Calculated properties

| crystal | space group | system | lab value | method | remark | result |
|---|---|---|---|---|---|---|
| Mg2Zn2SSe2Te | Amm2, No. 38 | - | - | MS2 | - | calculated smallest direct gap 1.292 eV |
| intermetallic La2Ir4GaSn3 | P-4m2, No. 115 | - | - | PBEsol | - | atomic volume 20.8 Å³ per atom |
| potassium tantalum iodide (K2TaI6) | Fm-3m, No. 225 | - | - | SCAN | doubtful: it includes the strain energy of another functional's geometry | ΔE_f -1.10 eV atom⁻¹ |
| intermetallic TaNi2 | Fd-3m, No. 227 | - | - | r²SCAN | - | DOS within ~0.2 eV of E_F 1.387 states/eV per atom; Hill shear modulus 107.3 GPa; VRH Young's modulus 281.2 GPa; single-crystal elastic constant C11 356.9 GPa; single-crystal elastic constant C12 191.0 GPa; single-crystal elastic constant C44 127.5 GPa |
| YTi2BiO6 | I4mm | - | - | PET-OMat-S (machine-learned potential) | - | single-crystal elastic constant C44 2.50 GPa; Poisson's ratio from the Hill-averaged bulk and shear moduli 0.431 |
| intermetallic TaCoNiPt | F-43m, No. 216 | - | - | HSE12s | without LO-TO splitting | highest Γ-point phonon frequency 227 cm-1 |
| titanium nitride (TiN2) | Pnnm, No. 58 | - | - | LDA | - | DOS within ~0.2 eV of E_F 0.232 states/eV per atom |
| intermetallic V8Zn | I4/mmm, No. 139 | uniaxially strained by +1% along [100] | - | PBEsol | - | atomic volume 13.1 Å³ per atom |
| H4MnBi3NS6 | R3 | - | - | PET-OMat-S (machine-learned potential) | - | bulk modulus B 24 GPa |
| rock-salt LaN | Fm-3m | at 9 GPa | LaN (Fm-3m) at ambient pressure: volume 18.30 Å³/atom (diffraction) | r²SCAN | doubtful: the k-mesh, or the interpolation on it, may be too coarse | atomic volume 17.5 Å³ per atom |
| Na2ZrSO6 | R-3, No. 148 | - | - | HSE06 | - | ΔE_f -1.96 eV atom⁻¹ |
| Cs2H2SSe | P-1, No. 2 | 100% unlike-species pairs, P-1 ordering | - | LDA | - | calculated bandgap energy 2.61 eV |
| Pb3Hg3SeTe5 | Cm, No. 8 | - | - | PBEsol | - | calculated smallest direct gap 0.593 eV |
| intermetallic Co7Ag | Fm-3m, No. 225 | cell parameters taken from Rh7Ag | - | HSE06 | - | net magnetization 1.84 μB per atom |
| h-BN | P63/mmc | -4.5% biaxial strain in the (0001) plane | unstrained BN (P63/mmc): volume 9.04 Å³/atom (diffraction) | LDA | - | atomic volume 7.8 Å³ per atom |
| intermetallic Mo2Ir3Co3 | Pm, No. 6 | uniaxially strained by +0.5% along [100] | - | PBEsol | - | DOS within ~0.2 eV of E_F 0.819 states/eV per atom; DOS spin polarization near E_F 6.67 %; largest single-site spin moment (m_max) 0.596 Bohr magnetons; strain-induced change in total energy 0.404 meV per atom; uniaxial stress (+ tensile, − compressive) 2.142 GPa |